Simulation summary

According to vdW-DF3-opt2, a sheet of kermesite (Sb2OS2) in P-1 (2 layers) has a calculated Eg of 1.55 eV. According to PBEsol+DMFT, the (0001) surface of Pd3S2 in R32 (10.3 Å film) has a calculated Eg of 0.00 eV. At the r²SCAN level, a neutral rhodium vacancy defect (VRh) (9-fold site) in Ce4Rh12Si in No. 229 (pure-element reservoirs, 34-atom supercell) shows a formation energy E_f of 0.84 eV. When undoped AgNCO (Cmcm) is measured, the optical gap is 4.0 eV (optical). According to vdW-DF, a chromium dopant on a silver site (CrAg) in AgNCO in No. 63 (site fraction 1/8) (remark: doubtful: the moment doesn't fit the electron count, so bands are partly filled on this k-mesh) has a calculated widest band gap in the vicinity of the Fermi level of 0.686 eV and a calculated occupied-unoccupied gap of 0.000 eV. According to HSE06, a neutral fluorine vacancy defect (VF) (site 2 of 2) in PdO2F2 in No. 2 (30-atom supercell) has a calculated widest band gap in the vicinity of the Fermi level of 1.522 eV, a calculated occupied-unoccupied gap of 1.522 eV, a total spin magnetic moment of the cell of 1 Bohr magnetons and a maximum local spin moment of 0.661 Bohr magnetons. According to rSCAN, LaCdIn2Al4 in No. 123 (remark: doubtful: it includes the strain energy of another functional's geometry) has a formation energy per atom of -0.15 eV atom⁻¹. At the EAM (force field) level, Ag8Cu in No. 12 shows a volume of 16.5 Å^3/atom. At the PBEsol level, the (100) Rh2Pt surface in No. 139 (slab thickness = 6.8 Å) shows an electron work function of 4.89 eV. According to PBEsol, Li2EuGeS4 in I-42m has a volume of 19.7 Å^3/atom. According to LDA, an iodine dopant on a tellurium site (ITe) (site 1 of 2) in Y8BTe4Se3 in No. 166 (site fraction 1/8) has a DOS near EF (about ±0.4 eV) of 0.393 states/eV per atom. At the PET-OMAD-S+D3(BJ) (machine-learned potential) level, Sr2ZnPAs in No. 36 shows a formation energy per atom of -1.00 eV atom⁻¹. Measurements on ScVO4 (I41/amd) find a volume of 11.79 Å³/atom (296 K, diffraction). According to HSE06, ScVO4 in No. 13 has a volume of 10.2 Å^3/atom. As measured, SrTiO3 (Pm-3m) has a Debye temperature of 515 K (from heat capacity below 9 K, on a single crystal). As measured, SrTiO3 (perovskite structure, Pm-3m) has a transverse speed of sound of 4.78 km/s (polycrystal). As measured, SrTiO3 (perovskite, Pm-3m) has a longitudinal speed of sound of 8.029 km/s (298 K, Hill average of single-crystal elastic constants, ultrasonic pulse). At the rigid-ion Morse (force field) level, SrTiO3 in No. 160 (remark: doubtful) shows a polycrystalline longitudinal sound velocity of 7.677 km/s, a polycrystalline transverse sound velocity of 4.370 km/s and a Debye temperature ΘD from the average sound velocity of 630.4 K. According to PBEsol, Ta3O7F in No. 65 has a volume of 12.0 Å^3/atom. According to r²SCAN, the (100) Mg5Sc3 surface in No. 139 (slab thickness = 12.6 Å) has a calculated Eg of 0.00 eV. At the HSE06 level, Cd4P7Te in No. 1 (two dopants in close proximity) shows a calculated widest band gap in the vicinity of the Fermi level of 1.571 eV and a calculated occupied-unoccupied gap of 1.571 eV. At the HSE06 level, the (100) surface of Ag2Te2Se in C2/m (3.5 Å film) (remark: doubtful: it includes the strain energy of another functional's geometry) shows a surface energy γ of 0.22 J/m². According to HSE06, the (100) Nb2Si surface in No. 140 (slab thickness = 6.1 Å) has an electron work function of 3.38 eV. At the HSE06 level, the (010) Co2Ge3 surface in No. 15 (slab thickness = 4.9 Å) shows an electron work function of 4.81 eV. As measured, Cd0.6Mg0.4Te (alloy, F-43m) has a band gap of 2.35 eV (film, 5 K). At the WC level, the (100) Mg2Cd3Te5 surface in No. 44 (slab thickness = 4.6 Å) shows a calculated Eg of 2.58 eV. According to r²SCAN, the (001) Co4Ni5 surface in No. 139 (slab thickness = 6.9 Å) has an electron work function of 4.63 eV. At the TASK level, a two-dimensional structure of In2SeS in No. 31 (layer count 3) shows a VBM depth below vacuum of 6.00 eV. At the r²SCAN level, CaPbGeO4 in No. 43 shows an average high-frequency dielectric constant of 4.151 and a directionally averaged long-wavelength refractive index of 2.037. At the r²SCAN level, the (11-20) surface of HfTaNb2C4 in R3m (7.9 Å film) shows a mean NN distance of 2.145 Å, a film thickness t from the outermost nuclear positions of 6.341 Å and a minimum interatomic distance of 2.076 Å. According to r2SCAN+SOC, the (110) WMoGe2Si2 surface in No. 123 (slab thickness = 4.6 Å) has a DOS near EF (about ±0.2 eV) of 0.756 states/eV per atom. At the PET-OMat-S (machine-learned potential) level, Mg substituting for Al in Fe3Al in Fm-3m (1 in 8) shows a substitutional energy of 1.71 eV. In the lab, Ni0.5Pt0.5 (alloy, Fm-3m) shows an ordered moment of 0.28 μB (for Ni, magnetic diffuse neutron scattering). At the HSE06 level, NiPt in No. 12 (remark: doubtful: the run may have ended in a false, metastable or unconverged electronic or spin state) shows a DOS near EF (about ±0.4 eV) of 0.381 states/eV per atom, a spin polarisation near the Fermi level of -34.15 % and a maximum local spin moment of 1.207 Bohr magnetons. At the HISS level, Zr substituting for Ti (10-fold site) in Ti3Bi in C2/c (1 in 24) shows a DOS near EF (about ±0.4 eV) of 0.630 states/eV per atom. According to r2SCAN+D3(BJ), a two-dimensional structure of As in No. 164 (1L) has a cleaving energy of 0.30 J/m². At the MACE-MPA-0 (machine-learned potential) level, the neutral oxygen self-interstitial (O_i) in Ti8C4N3O in No. 166 (pure-element reservoirs, 32-atom supercell) shows a formation energy E_f of 0.77 eV. At the LDA (VWN) level, a neutral Cd interstitial in Lu4PtCd in F-43m (24-atom cell) shows a calculated occupied-unoccupied gap of 0.000 eV. According to r2SCAN+SOC, Mg substituting for Zn in Ba4ZnIn2 in I4/mmm (1 in 4) has a DOS near EF (about ±0.4 eV) of 0.897 states/eV per atom.